V3Mn3Sn2 (space group P-6m2), +1.6% biaxial strain in the (0001) plane by DFT-PBEsol → density of states N(E) averaged over approximately EF ± 0.2 eV 0.816 states/eV per atom, degree of spin polarisation around EF 24.23 %, maximum site-projected spin moment 1.277 μB, strain energy 2.954 meV per atom, mean biaxial stress (tension positive) 2.578 GPa
Hf2Ti2C3N (space group R-3m) by RPBE → cell volume per atom 11.5 Å3/atom
lanthanum palladium silicide (LaPd₂Si₂) (space group I4/mmm) by DFT-PBE → lowest zone-center optical phonon frequency (negative if imaginary) 98.55 cm-1
NiCu7 (space group C2/m), +2.4% biaxial strain in the (001) plane by DFT (LDA) → calculated electronic band gap 0.00 eV
Ag (silver) by r²SCAN+D3(BJ) → cell volume per atom 16.9 Å3/atom [experiment: volume = 17.05 Å³/atom (293 K, diffraction)]
Mn₃TeO₆ (manganese orthotellurate) (space group R3̄) by DFT-r2SCAN (remark: not the ground state) → maximum site-projected spin moment 4.540 μB
ordered Sn₀.₅Ge₀.₅S₀.₅Se₀.₅, sheet, both in-plane lattice constants changed by +2% by LAK (remark: doubtful) → valence band maximum below the vacuum level 4.93 eV
zirconium tungsten carbide (ZrWC) (space group P3m1), -2.25% equibiaxial strain in (112̄0) by DFT-PBEsol → density of states N(E) averaged over approximately EF ± 0.2 eV 0.574 states/eV per atom, average Fermi velocity 2.339 10⁵ m/s
intermetallic LiBa₆Sc (space group P6̄m2) by DFT-PBE → E_form 0.20 eV atom⁻¹
ordered Sn₀.₁Si₀.₄Ge₀.₅ (space group Cm) by SevenNet-l3i5 (machine-learned potential) → G_Hill 32.75 GPa, VRH-averaged elastic modulus E 84.92 GPa, VRH Poisson's ratio 0.297, theoretical Vickers hardness (Hv, empirical model) 4.945 GPa, speed of sound (longitudinal, polycrystalline) 5.155 km s⁻¹, polycrystalline transverse sound velocity 2.772 km s⁻¹
GaIn2B3Sb6 (space group P3m1) by SCAN (remark: doubtful: it includes the strain energy of another functional's geometry) → E_form 0.37 eV atom⁻¹
Ge3Sn (space group Cmmm) by DFT-r2SCAN → E_form 0.32 eV atom⁻¹
PbSiP₂ (space group R3m), +1.6% equibiaxial strain in (0001) by PBE+D3(BJ) → unit cell dimension a 3.794 Å, density ρ 4.720 g/cm3, average distance from each atom to its closest neighbor 2.352 Å, minimum first-shell coordination distance d_min of P 2.194 Å, maximum first-shell bond length around phosphorus 2.372 Å, relative change in the (0001) interplanar spacing -0.500 %
cadmium indium oxide (Cd₂In₂O₅) (space group P3̄m1) by MACE-MPA-0 (machine-learned potential) (remark: doubtful: it includes the strain energy of another functional's geometry) → E_form -1.37 eV atom⁻¹
MoSi2-type Au₂Al, under 4 GPa by WC → density of states N(E) averaged over approximately EF ± 0.2 eV 0.234 states/eV per atom, average Fermi velocity 11.59 10⁵ m/s
magnetite (iron(II,III) oxide) (space group Fd3̄m), +2% uniaxial strain parallel to [001] by DFT-PBEsol → density of states N(E) averaged over approximately EF ± 0.4 eV 0.500 states/eV per atom, degree of spin polarisation around EF -65.35 %, maximum site-projected spin moment 3.486 μB, strain energy 1.686 meV per atom, applied uniaxial stress (σ > 0 for tension) 2.870 GPa [experiment: unstrained Fe3O4 (Fd-3m): ordered moment = 3.82 μB (single crystal, for Fe, 298 K, A (tetrahedral) site, 1.2% Ti, room temperature uncertain)]
Li2NiIn (space group P-43m) by DFT-PBE → cell volume per atom 15.3 Å3/atom
CoC (cobalt monocarbide) (space group Pnma) by DFT-r2SCAN → magnetization M 0.92 μB/atom
ordered Ga₀.₅Al₀.₅As (space group P4̄m2), -3% equibiaxial strain in (001) by DFT-PBEsol (remark: doubtful) → average ε∞ 11.45
intermetallic Ag₂CuSn (space group C2/m), under 0.5 GPa by PBE+D3(BJ) → density of states N(E) averaged over approximately EF ± 0.2 eV 0.264 states/eV per atom, average Fermi velocity 9.837 10⁵ m/s
vanadium molybdenum selenide (VMoSe₄) (space group P2₁/m) by DFT-PBE → magnetization M 0.11 μB/atom
MgTiO₃ (magnesium titanate) (space group P4mm) by GW (G₀W₀@PBE) → calculated minimum vertical band gap 5.029 eV [experiment: MgTiO3 (R-3): band gap = 3.7 eV (298 K)]
AsSbSTe₂, sheet by HSE06+D3(BJ) (remark: doubtful: the k-points may have missed a band edge, or a crossing of bands) → electron affinity 4.63 eV
AlB₃N₄ (space group Imm2) by PET-OMAD-S+D3(BJ) (machine-learned potential) → cell volume per atom 10.2 Å3/atom